Within rVV10, C5H12Te4 (space group I-4, No. 82) is found to have a lowest optical phonon frequency at Γ (imaginary shown as negative) of 33.45 1/cm. ordered AlP0.6As0.4 (space group C2, No. 5) was studied in DD-RSH-CAM, where its calculated band gap E_g equals 2.25 eV. Within PBEsol, CuH (space group P63mc) is found to have an atomic volume of 7.8 Å3/atom. Experiment gives it a volume of 8.36 Å³/atom (diffraction). Ir3Pt2Ni (space group C2/m, No. 12) was studied in r2SCAN, where its average nearest-neighbor distance at the 12-coordinate Ir site equals 2.708 Å. Within rev-vdW-DF2, hexagonal GaTe (space group P63/mmc, No. 194) (at 8 GPa) is found to have an atomic volume of 25.6 Å3/atom. As measured, GaTe (C2/m) at ambient pressure has a volume of 29.94 Å³/atom (diffraction). Within TASK, PdHgF6 (space group R-3) is found to have a calculated direct gap E_g,dir of 2.097 eV. Mo2FeB2 (space group P4/mbm, No. 127) was studied in PBEsol, where its mass density equals 8.756 g/cm3, its ⟨d_NN⟩ equals 2.114 Å, its lattice constant a equals 5.707 Å, its c lattice constant equals 3.137 Å and its average nearest-neighbor distance at the 6-coordinate Mo site equals 2.311 Å. In experiments on it, the density is 8.441 g/cm³ and a = 5.782, c = 3.148 Å (Si2U3 type). Within GLLB-SC, montroydite (HgO) is found to have a harmonic mean of the directional hole effective masses of 1.501 mₑ. Within MS-B86bl, Fr2PdF5 (space group P4/mmm, No. 123) (-0.5% biaxial strain in the (001) plane) is found to have a density of states within about 0.2 eV of the Fermi energy of 0.072 states/eV per atom. ordered Zr5Mo0.5W0.5 (space group P-1, No. 2) was studied in r2SCAN, where its atomic volume equals 21.9 Å3/atom. RuNiPtGa (space group F-43m, No. 216) (on the lattice of RuNiPtAl) was studied in SOGGA, where its density of states within about 0.2 eV of the Fermi energy equals 1.429 states/eV per atom, its average Fermi velocity equals 1.695 10⁵ m/s and its largest on-site spin moment equals 0.000 μB. Within PBEsol, Zr3O5 (space group C2/c, No. 15) is found to have a ΔH_f of -3.19 eV per atom. C5H10N2O6 (space group P21, No. 4) was studied in r2SCAN+D3(BJ), where its atomic volume equals 8.7 Å3/atom. When C5H10N2O6 (P21) is measured, the volume is 9.01 Å³/atom (80 K, diffraction). Zr2Ti2CrN5 (space group Cm) (spins parallel) was studied in sX-LDA, where its largest on-site spin moment equals 3.037 μB. Within GAM, Ba3TiAl2O9 (space group P-3m1, No. 164) is found to have an atomic volume of 12.8 Å3/atom. KLa2MnO5 (space group Immm, No. 71) (spins up-up-down) was studied in PBEsol, where its calculated band gap E_g equals 0.00 eV. SrTa2O6 (space group P4/mmm, No. 123) (+2% biaxial strain in the (001) plane) was studied in TPSS (remark: doubtful), where its electron band mass equals 0.42 mₑ. Within HSE06+BSE, C3H3BrO2 (space group Cmc21, No. 36) is found to have an electron–hole binding energy of the lowest direct excitonic state of 2.299 eV, a lowest bright exciton energy of 3.228 eV and an optical absorption threshold at 10 per micron of 3.091 eV. Within mTASK, Li3N (space group P6/mmm) is found to have a 50th-percentile optical transition energy of 4.896 eV. Hf3NbN (space group Pm-3m, No. 221) was studied in TM, where its ΔH_f equals -0.76 eV per atom. Within PBEsol, K2MgCl2I2 (space group I4/mmm, No. 139) (at 2 GPa) is found to have a calculated direct gap E_g,dir of 3.827 eV. LaMn2SiN (space group Cmcm, No. 63) was studied in HSE06, where its calculated direct gap E_g,dir equals 0.148 eV, its largest on-site spin moment equals 3.914 μB and its 50th-percentile optical transition energy equals 2.362 eV. Within r2SCAN, Sr3As2O8 (space group R-3m, No. 166) (on the lattice of Sr3Nb2O8) is found to have a harmonic mean of the directional hole effective masses of 2.539 mₑ. In2Al5As6Bi (space group R3m) was studied in r2SCAN, where its calculated band gap E_g equals 0.00 eV. Within LDA, ZrPt7 (space group Fm-3m, No. 225) (+3% uniaxial strain along [111]) is found to have a density of states within about 0.2 eV of the Fermi energy of 1.009 states/eV per atom. Within mTASK, SrMg5P4 (space group P-3m1, No. 164) (+1.5% shear strain between [11-20] and [0001]) is found to have a calculated band gap E_g of 2.50 eV. Ir3Co4 (space group R3m, No. 160) was studied in PET-OMat-S (machine-learned potential), where its elastic stiffness constant C44 equals 110.0 GPa, its VRH Poisson's ratio equals 0.255, its polycrystalline longitudinal elastic wave velocity v_l equals 5.197 km/s, its polycrystalline transverse sound velocity equals 2.980 km/s and its Debye temperature Θ_D from the average sound velocity equals 421.9 K. Mn4Pd8MgInBi2 (space group C2/m, No. 12) was studied in HISS, where its calculated band gap E_g equals 0.00 eV. Sr2NiH4 (space group I4/mmm) was studied in rSCAN, where its atomic volume equals 14.3 Å3/atom. Within HSE06, Ba3AlO4F (space group I4/mcm, No. 140) is found to have a ΔH_f of -3.12 eV per atom. Pt2In (space group P63/mmc, No. 194) (-1% biaxial strain in the (0001) plane) was studied in PBEsol, where its density of states within about 0.2 eV of the Fermi energy equals 0.285 states/eV per atom, its elastic strain energy equals 4.603 meV atom⁻¹ and its avg. in-plane stress (+ = tension) equals -4.544 GPa. ZrTiV3Ir (space group R3m) was studied in PET-OMat-S (machine-learned potential), where its lowest optical phonon frequency at Γ (imaginary shown as negative) equals 146.1 1/cm.